Computed values

Within r²SCAN, RbCdSbBr3Cl3 (P1) (uniaxial strain ε = -1.6% along [100]) is found to have a min. optical phonon freq. at Γ (imag. as negative) of 26.92 cm-1, a mean electronic dielectric constant ε∞ of 3.238 and a long-wavelength index of refraction (isotropic average) of 1.800.

MnCoPtNi (Pmmm) (+1.5% biaxial strain parallel to (001)) was studied in optB86b-vdW, where its volume equals 12.3 A^3/atom.

As2S2Te (R3m) was studied in optB86b-vdW (remark: doubtful: it includes the strain energy of another functional's geometry), where its E_f equals -0.15 eV per atom.

Sr2ZnO3 (Pnma) was studied in MACE-MPA-0 (machine-learned potential), where its VRH shear modulus G equals 46.73 GPa, its Young's modulus (Voigt–Reuss–Hill average) equals 117.9 GPa, its νH equals 0.261, its longitudinal wave speed cL in a polycrystal equals 5.236 km s⁻¹, its isotropic aggregate VS equals 2.978 km s⁻¹ and its ΘD (elastic) equals 398.2 K.

ScLaNi4 (F-43m) was studied in PBEsol, where its electronic DOS in a window of about ±0.2 eV centered on the Fermi energy equals 0.523 states/eV per atom, its VRH shear modulus G equals 47.99 GPa, its Young's modulus (Voigt–Reuss–Hill average) equals 128.4 GPa, its elastic stiffness c11 equals 181.1 GPa, its elastic stiffness c12 equals 107.8 GPa and its elastic stiffness c44 equals 57.50 GPa.

Within PBEsol, ScAlPAs (R3m) is found to have a volume of 24.1 A^3/atom.

Within LDA, BaZnSi3 (I4mm) is found to have an E_f of -0.25 eV per atom.

Within SevenNet-0 (machine-learned potential), Na3AgI3Br (Pm-3m) is found to have a VRH shear modulus G of 8.07 GPa, a Young's modulus (Voigt–Reuss–Hill average) of 21.27 GPa, an elastic stiffness c11 of 32.00 GPa, an elastic stiffness c12 of 13.20 GPa, an elastic stiffness c44 of 7.29 GPa and a νH of 0.318.

Within r²SCAN+D3(BJ)-ATM, CdZn2In2O6 (R3m) is found to have a volume of 13.4 A^3/atom.

Within r²SCAN, LaYTl2S4 (P2/m) (+2.4% biaxial strain in (001), no Poisson relaxation) is found to have a min. optical phonon freq. at Γ (imag. as negative) of 20.35 cm-1, a mean electronic dielectric constant ε∞ of 6.184 and a long-wavelength index of refraction (isotropic average) of 2.487.

When CuInTe2 (I-42d) is measured, the volume is 29.33 Å³/atom (diffraction). copper indium ditelluride (R3m) was studied in LDA, where its volume equals 28.3 A^3/atom.

Within r²SCAN+D3(BJ), BaMgBiF (P4/nmm) (-1% biaxial strain in the (001) plane) is found to have a volume of 26.2 A^3/atom.

Within PBEsol, Zr3B4 (Immm) is found to have a min. optical phonon freq. at Γ (imag. as negative) of 190.3 cm-1, an EPC constant λ of 0.290 and a mean free path of electrons at 300 K of 7.996 nm.

Within r²SCAN, Zn2GeSeS3 (Cm) is found to have a volume of 22.1 A^3/atom.

Mg4Sc3Ag (Im-3m) was studied in r²SCAN-L, where its volume equals 21.8 A^3/atom.

Within PET-MAD-S 1.6 (machine-learned potential), ordered Sr2TeBr0.5Cl1.5 (Cm) is found to have a volume of 32.9 A^3/atom.

Within HISS, V4N3 (I4/mmm) is found to have an electronic DOS in a window of about ±0.2 eV centered on the Fermi energy of 0.189 states/eV per atom.

LiTaS3 (R3c) was studied in PBEsol (remark: doubtful), where its mean electronic dielectric constant ε∞ equals 19.34 and its long-wavelength index of refraction (isotropic average) equals 4.398.

Within HSE06, Ba2LaRuO6 (R-3) (+1% uniaxial strain along [11-20]) (remark: not the ground state) is found to have a cell length c of 14.61 Å, a mass per unit volume of 6.517 g/cm³, an average nearest-neighbor distance ⟨dNN⟩ of 2.154 Å, a shortest Ba–X distance (X in the first shell) of 2.770 Å, a largest Ba–ligand distance in the first coordination shell of 3.198 Å and a mean lateral strain ε_lat of -0.381 %.

ordered BaAg4Zn0.5Hg0.5 (P-6m2) was studied in r²SCAN (remark: without LO-TO splitting), where its highest-frequency Γ mode without LO–TO splitting equals 186 cm-1.

Fe2CuPt (P4/mmm) was studied in PBEsol (remark: doubtful: the cell and its end members may not have kept one structure), where its E_mix (ref. Fe3Pt and Cu3Pt, both Pm-3m) equals 4.996 meV atom⁻¹.

yttrium selenide fluoride (P6_3mc) was studied in SCAN, where its orientationally averaged effective hole mass (harmonic average) equals 1.637 m_e.

Within PBEsol, ordered Nb0.5Ta0.5W0.5Mo0.5 (Pmmm) is found to have a resistivity ρ at 300 K of 4.2 μΩ-cm.

Within SevenNet-l3i5 (machine-learned potential), CuSnSb (P3m1) (remark: doubtful: it relaxed to a cell whose proportions differ from the given one's by over 8%) is found to have an elastic stiffness c11 of 45.95 GPa, an elastic stiffness c12 of 31.95 GPa, an elastic stiffness c13 of 22.74 GPa, an elastic stiffness c33 of 48.71 GPa and an elastic stiffness c44 of -4.01 GPa.

Ti5Al2 (C2/m) was studied in optB88-vdW, where its electronic DOS in a window of about ±0.2 eV centered on the Fermi energy equals 1.084 states/eV per atom.

In experiments on AlAs (F-43m), the volume is 22.67 Å³/atom (diffraction). Within rVV10, AlAs (P4/nmm) is found to have a volume of 23.4 A^3/atom.

In the lab, SiC (4H, P63mc) at ambient pressure shows a band gap of 3.26 eV (below 5 K). SiC (Imm2) (at 8 GPa) was studied in HSE06, where its calculated bandgap equals 0.98 eV.

Within r²SCAN, V2Al3 (C2/m) is found to have an E_f of -0.28 eV per atom.

Within TASK, In4Ga3P3As4 (R3m) is found to have a calculated minimum direct energy gap of 0.868 eV.

Sr2CaTe3 (P-3m1) was studied in SOGGA, where its static relative permittivity equals 11.8.

WC-type tantalum(IV) carbide (strained +3.38% in shear between [11-20] and [1-100]) was studied in r²SCAN (remark: without LO-TO splitting), where its highest-frequency Γ mode without LO–TO splitting equals 504 cm-1.

Al3Rh2 (P-3m1) was studied in TM, where its E_f equals -0.74 eV per atom.